DFT results

orthorhombic Ga<sub>2</sub>TeSe in #46; LDA; volume: 23.6 Å³/atom
monoclinic ScB<sub>3</sub>N<sub>4</sub> in #8; HSE06; computed band gap: 2.39 eV
orthorhombic W<sub>2</sub>IrRh<sub>3</sub>Al<sub>2</sub> in #63; PET-OMAD-S (machine-learned potential); energy of formation: -0.60 eV/atom
B2 VRu, under 16 GPa; HISS; computed band gap: 0.00 eV; vs experiment: VRu (CsCl type, Pm-3m) at ambient pressure: band gap = 0 eV (a metal, no gap)
In4Ga2P3As3 in P3m1; HSE06; mean electron mass: 0.07 m_e
orthorhombic MgLaPtIn<sub>3</sub> in #51; PBEsol; computed band gap: 0.00 eV
tetragonal Ba<sub>2</sub>ScSnO<sub>6</sub> in #123, ordered P4/mmm structure with 67% unlike-atom pairs; r2SCAN; volume: 14.4 Å³/atom
cubic Ir<sub>2</sub>HgGa in #225; PET-MAD-S 1.6 (machine-learned potential) (remark: without LO-TO splitting); top optical phonon: 171 cm-1
MnFeCo2Pb2 in Pmc21; r2SCAN; net moment: 1.52 μB/atom
monoclinic Ga<sub>2</sub>Al<sub>3</sub>AsSb<sub>4</sub> in #8; HSE06; shortest distance from Sb to its first shell of neighbours: 2.644 Å; longest distance from Sb to its first shell of neighbours: 2.677 Å
orpiment (As<sub>2</sub>S<sub>3</sub>) in #14, -1.2% strain applied along the [001] axis; rev-vdW-DF2; volume: 22.6 Å³/atom; vs experiment: unstrained As2S3 (P21/c): volume = 23.14 Å³/atom (diffraction)
orthorhombic SrNiPb<sub>2</sub> in #63; r2SCAN; lattice constant a: 4.789 Å; lattice constant b: 18.71 Å; lattice constant c: 4.765 Å; density: 8.722 g/cm³; mean distance to the nearest neighbour: 2.822 Å; shortest distance from Sr to its first shell of neighbours: 3.545 Å
L12 YPd<sub>3</sub> in #221; r2SCAN; volume: 17.2 Å³/atom; vs experiment: volume = 16.89 Å³/atom (diffraction)
rhombohedral NbS<sub>2</sub> in #166, -3% strain applied along the [11-20] axis; r²SCAN+rVV10; volume: 19.7 Å³/atom
monoclinic C<sub>13</sub>H<sub>11</sub>Br<sub>2</sub>N<sub>2</sub>Sb in #8, +1.6% (001) biaxial strain; r2SCAN; volume: 13.3 Å³/atom; vs experiment: unstrained C13H11Br2N2Sb (Cm): volume = 12.23 Å³/atom (120 K, diffraction)
hexagonal Pd<sub>2</sub>Si, -1% (10-10) biaxial strain; HSE06; computed band gap: 0.00 eV; vs experiment: unstrained Pd2Si (P-62m): band gap = 0 eV (a metal, no gap)